DFT results

1. pyrite-type iridium ditelluride, 193Ir Mössbauer spectrum: r2SCAN meta-GGA Ir isomer shift δ (vs. Ir metal) -1.16 mm/s
2. trigonal zinc monosulfide (P3m1, no. 156): r2SCAN meta-GGA m_h (∥ ab) 1.1 m_0, hole mass parallel to the c-axis 1.7 m_0 [observed: ZnS (P63mc): hole mass = 1.4 m_e (along c, top); ZnS (hexagonal): hole mass = 0.49 m_e (in the basal plane, heavy hole)]
3. orthorhombic Y5Ir2Ag2 (Cmce, no. 64): r2SCAN meta-GGA Bader volume averaged over Y sites 16.8 Å3, Bader volume averaged over Ir sites 31.9 Å3, Bader volume averaged over Ag sites 35.4 Å3
4. orthorhombic Ba2CaWN4 (Fddd, no. 70): r2SCAN meta-GGA electron mass parallel to the b-axis 0.75 m_0, electron m* (∥ a) 1.2 m_0, effective mass of electrons along the crystallographic c axis 1.6 m_0
5. Zr(SeO3)2 (P-3m1): r2SCAN+rVV10 bulk modulus of elasticity 24.3 GPa
6. Ag2ZnSnTe4 (I-42m): r2SCAN+rVV10 Fermi-level density of states g(E_F) in the presence of SOC 0.013 per eV per atom
7. hexagonal ScPd2Zn3 (P6/mmm, no. 191): r2SCAN meta-GGA modulus of the palladium nuclear quadrupole coupling e²Qq/h 6.41 MHz, max. NQR freq. (Pd) 1.92 MHz, V_zz at the Zn nucleus 6.38 ×10²¹ V/m², asymmetry parameter η of the Zn EFG tensor 0.56, modulus of the zinc nuclear quadrupole coupling e²Qq/h 18.8 MHz, max. NQR freq. (Zn) 5.35 MHz
8. tetragonal Sr2Zn4Ge3Bi (P-4m2, no. 115): r2SCAN meta-GGA Im ε_inter at ħω = 0.5 eV 20, Im ε_inter at ħω = 0.75 eV 12, Im ε_inter at ħω = 1 eV 11, Im ε_inter at ħω = 1.25 eV 12, Im ε_inter at ħω = 1.5 eV 12, Im ε_inter at ħω = 2 eV 22
9. monoclinic Na3PrPm2S6 (C2/m, no. 12): r2SCAN meta-GGA electron effective mass 0.55 m_0
10. monoclinic La4InBi (C2/c, no. 15): r2SCAN meta-GGA shear modulus μ 17.5 GPa, Young's modulus of elasticity 45.4 GPa, negative ratio of transverse to axial strain 0.30, density ρ 7.13 g/cm3, bulk modulus of elasticity 37.0 GPa, universal anisotropy index A^U 0.61
11. cubic MgZr6Zn (Pm-3, no. 200): r2SCAN meta-GGA wavelength of the dip in reflectivity 570 nm, reflectance R(λ_dip) 60 %
12. monoclinic Na2ZrGeSe4 (P2/m, no. 10): r2SCAN meta-GGA energy above the convex hull 35 meV atom⁻¹, cohesive energy 3.92 eV atom⁻¹, density ρ 4.63 g/cm3